DFT results

## delta′-NbN (P63/mmc), +3% biaxial strain in the (0001) plane, other dimensions held
GGA-PBEsol results
density of states within about 0.2 eV of the Fermi level: 0.248 states/eV per atom
mean Fermi velocity: 4.575 10⁵ m/s
energy relative to the unstrained cell: 45.22 meV/atom
mean in-plane stress, positive in tension: 21.89 GPa

## Sn (tin) (Pm-3m), at a pressure of 8 GPa
GGA-PBEsol results
lattice constant a: 2.918 Å
density: 7.935 g/cm³
mean distance to the nearest neighbour: 2.918 Å
shortest distance from Sn to its first shell of neighbours: 2.918 Å
longest distance from Sn to its first shell of neighbours: 2.918 Å
change in volume: -10.39 %
experiment: Sn (white tin (β, body-centred tetragonal), I41/amd) at ambient pressure: density = 7.3 g/cm³

## MnAs (manganese arsenide) (Pnma), under biaxial strain of -1.5% in the (001) plane, other dimensions fixed
PET-OMat-S (machine-learned potential) results
energy relative to the unstrained cell: 7.429 meV/atom
mean in-plane stress, positive in tension: -6.000 GPa

## WCrS2Se2 (P3m1)
GGA-PBE results
remark: doubtful: it includes the strain energy of another functional's geometry
energy of formation: -0.60 eV/atom

## Hf3Si3N8 (R3), under uniaxial strain of +2.25% in the [0001] direction, other dimensions fixed
HSE06@PBE results
theoretical band gap: 3.97 eV

## Zr2PtNiSi4 (Pm), (001)-plane biaxial strain: +2%
PET-OMat-S (machine-learned potential) results
volume: 15.6 Å³/atom

## ZrGeO4 (zirconium germanate) (I-4m2), (110)-plane biaxial strain: +4.5%
GW (G₀W₀@PBE) results
theoretical band gap: 4.45 eV

## Li2PdO2 (Immm), with the lattice vectors of Li2CuO2
r²SCAN results
remark: without LO-TO splitting
top optical phonon: 701 cm-1

## Co3IrSi4 (R3)
optB88-vdW results
remark: doubtful: it includes the strain energy of another functional's geometry
energy of formation: -0.46 eV/atom

## tetragonal calcium tungstate
PET-OMat-S (machine-learned potential) results
volume: 13.6 Å³/atom
experiment: volume = 13.03 Å³/atom (diffraction)

## 27R-silicon carbide
revPBE+D3(BJ) results
theoretical band gap: 2.07 eV
experiment: SiC (6H, P63mc): band gap = 3.0 eV (indirect)

## molybdenite (molybdenum disulfide) (P6_3/mmc), at a pressure of 1 GPa
rev-vdW-DF2 results
bulk modulus: 67 GPa
experiment: MoS2 (P63/mmc) at ambient pressure: bulk modulus = 53.4 GPa (powder, energy-dispersive synchrotron XRD in a diamond anvil cell)

## γ-GaSe (R3m), +2.4% biaxial strain in the (0001) plane
r²SCAN results
hole mass (harmonic mean over directions): 0.250 m_e
experiment: GaSe (phase not stated): hole mass = 0.5 m_e (density-of-states, approximate value, p-type, Hall constant)

## ordered NaMg0.5Cd0.5 (P6_3/mmc)
LDA results
lattice constant a: 4.998 Å
lattice constant c: 9.526 Å
density: 2.944 g/cm³
mean distance to the nearest neighbour: 3.013 Å
shortest distance from Cd to its first shell of neighbours: 2.886 Å
longest distance from Cd to its first shell of neighbours: 3.311 Å

## tetragonal Ruddlesden-Popper Sr3Hf2O7 (I4/mmm)
PET-MAD-S 1.6 (machine-learned potential) results
volume: 14.7 Å³/atom

## TaTi2C3 (Immm)
GGA-PBEsol results
density of states within about 0.2 eV of the Fermi level: 0.270 states/eV per atom

## Y3Sc4InN8 (Pmmm)
PET-OMat-S (machine-learned potential) results
remark: without LO-TO splitting
top optical phonon: 634 cm-1

## chalcopyrite lithium thioindate
GGA-PBEsol results
elastic Debye temperature: 253.3 K

## La2CuVO6 (P4/mmm)
GGA-PBEsol results
energy of formation: -2.57 eV/atom

## FeIr3Ni2Si3 (P3m1)
rSCAN results
remark: doubtful: it includes the strain energy of another functional's geometry
energy of formation: -0.24 eV/atom

## FeSbAsS (P4/nmm)
LDA results
remark: doubtful: it includes the strain energy of another functional's geometry
energy of formation: 0.14 eV/atom

## YSc2InN4 (I4/mmm)
GGA-PBE results
bulk modulus: 175 GPa

## Cd2Mg6S5Se3 (P3m1)
PET-OMAD-S+D3(BJ) (machine-learned potential) results
volume: 23.6 Å³/atom

## Ge2SbGaTe5 (P3m1), +1.6% biaxial strain in the (0001) plane, other dimensions held
MS2 results
density of states within about 0.2 eV of the Fermi level: 0.259 states/eV per atom

## BeCl2 (P-3m1)
PBE+D3 results
energy relative to the Ibam structure: 259.2 meV/atom

## Ge3Si5 (P3m1), -1% biaxial strain in the (0001) plane
GFN1-xTB (tight binding) results
volume: 22.5 Å³/atom

## Na2Sn2O3 (R-3m)
GGA-PBE results
density: 4.179 g/cm³
mean distance to the nearest neighbour: 2.285 Å
lattice constant a: 5.987 Å
lattice constant c: 12.72 Å
mean distance from the Na site to its 6 nearest neighbours: 2.865 Å

## Pb2TeSeO6 (Pm)
SevenNet-l3i5 (machine-learned potential) results
volume: 17.7 Å³/atom

## WSSe, two-dimensional structure, isotropic in-plane strain of -2.4%
Stillinger-Weber (force field) results
remark: without LO-TO splitting
top optical phonon: 482 cm-1

## NiSi2 (Fm-3m)
GGA-PBEsol results
volume: 13.0 Å³/atom
experiment: volume = 13.17 Å³/atom (diffraction)

## rhombohedral BaTiO3 (R3m)
GW (G₀W₀@PBEsol) results
theoretical smallest direct gap: 4.690 eV
experiment: BaTiO3 (tetragonal, P4mm): smallest direct gap = 3.05 eV (single crystal, 298 K, from k^2 extrapolation, optical absorption edge)

## Sr2WO5 (Pnma), (001)-plane biaxial strain: +3%
GGA-PBE results
volume: 14.6 Å³/atom